Crystal; Space group; Case; Method; Result; measured
BaHSeBr; P63mc; -; HSE06; "calculated smallest direct gap 4.471 eV; hole mass (harmonic mean over directions) 1.675 m_e"; -
Be2Mg3Se2Te3; R3m, rhombohedral; lattice parameters set to Be2Cd3Se2Te3 values; HSE06; calculated smallest direct gap 2.168 eV; -
SiO2 (silica); Ia-3d, cubic; (111)-plane biaxial strain: +1.5%; HSE06; calculated smallest direct gap 7.342 eV; unstrained SiO2 (P42/mnm): optical gap 8.75 eV (single crystal, 290 K, optical absorption threshold)
Sc6WO12; R-3, rhombohedral; -2% uniaxial deformation along [1-100]; AM05; calculated smallest direct gap 3.357 eV; -